Simulation summary

Q: What does PET-MAD-S 1.6 (machine-learned potential) give for InRu3V2 (P4/mmm)?
A: The volume is 15 Å³/atom.

Task: estimate the LDA result for PbCdAg2S2Se2 (Fmm2).
Answer: volume 25 Å³/atom

Task: estimate the r²SCAN+rVV10 result for ordered MoS1.25Se0.75 (Pm).
Answer: volume 19 Å³/atom

Q: What does LDA give for Ba3OS2 (P-3m1) (+0.8% strain applied along the [1-100] axis)?
A: The volume is 27 Å³/atom.

Task: estimate the PBEsol result for AuCs2As (Cmcm).
Answer: volume 35 Å³/atom

Task: estimate the LDA result for AgCu2 (Fd-3m).
Answer: volume 13 Å³/atom

Q: What does r²SCAN give for Sr2AlNbO6 (Fm-3m)?
A: The volume is 12 Å³/atom.

Task: estimate the r²SCAN result for AlAg2Y (P63/mmc).
Answer: volume 20 Å³/atom

Task: estimate the PET-MAD-S 1.6 (machine-learned potential) result for CsLiZnF6 (P312).
Answer: volume 17 Å³/atom

Q: What does PET-OMAD-S+D3(BJ) (machine-learned potential) give for LiCuInAlTe3S (P1)?
A: The volume is 26 Å³/atom.

Task: estimate the r²SCAN result for Hg2Cd2Mg2TeS5 (C2) (-3% strain applied along the [010] axis).
Answer: volume 26 Å³/atom

Task: estimate the SevenNet-0 (machine-learned potential) result for CrCo2Ga (I4/mmm).
Answer: volume 12 Å³/atom
When CrCo2Ga (Fm-3m) is measured, the volume is 12.23 Å³/atom (diffraction).

Task: estimate the PET-MAD-S 1.6 (machine-learned potential) result for indium phosphide (Cmc21).
Answer: volume 26 Å³/atom
In the lab, InP (F-43m) shows a volume of 25.03 Å³/atom (diffraction).

Q: What does mBEEF give for dizirconium silicide (I4/mcm)?
A: The volume is 19 Å³/atom.
When it is measured, the volume is 19.39 Å³/atom (diffraction).

Q: What does r²SCAN give for CoNi2Ru2 (Immm)?
A: The volume is 12 Å³/atom.

Task: estimate the PBEsol result for Zn6S2TeSe3 (P1) (-0.75% strain applied along the [001] axis).
Answer: volume 22 Å³/atom